DFT results

PBE predicts that hexagonal Gd2O3 (space group P-3m1) (+2.4% uniaxial strain along [0001], other dimensions held) has a maximum local spin moment of 6.773 Bohr magnetons, a strain energy per atom of 3.541 meV per atom and a uniaxial stress (tension positive) of 3.650 GPa.
PBEsol predicts that K2NiF4 (space group I4/mmm) has a maximum local spin moment of 1.537 Bohr magnetons. When it is measured, the ordered moment is 2 μB (K2NiF4 type, for Ni).
r2SCAN gives Li2Cr3O7 (space group P21/m) a maximum local spin moment of 2.190 Bohr magnetons.
WC predicts that cubic LaCoO3 (remark: doubtful) has a maximum local spin moment of 1.388 Bohr magnetons.
PBEsol gives eskolaite (Cr2O3) (at 10 GPa) a maximum local spin moment of 2.435 Bohr magnetons. Experimentally, Cr2O3 (R-3c) at ambient pressure has an ordered moment of 2.48 μB (for Cr, spherical neutron polarimetry).
r2SCAN gives CuNiF4 (space group Cmmm) a maximum local spin moment of 1.791 Bohr magnetons.
PBE+U gives BaCrAlO4 (space group C2) a maximum local spin moment of 2.920 Bohr magnetons.
PBE predicts that a sheet of VTe2 has a maximum local spin moment of 0.878 Bohr magnetons.
PBE+U gives LiCdMnF6 (space group C2/c) a maximum local spin moment of 3.830 Bohr magnetons.
r2SCAN predicts that Ca3CrMnO6 (space group R-3c) has a maximum local spin moment of 4.050 Bohr magnetons.
PBE+U gives Cs2Co3O4 (space group C2/c) a maximum local spin moment of 2.630 Bohr magnetons.
PBE+U gives Mn2FeAsO7 (space group Cm) a maximum local spin moment of 4.250 Bohr magnetons.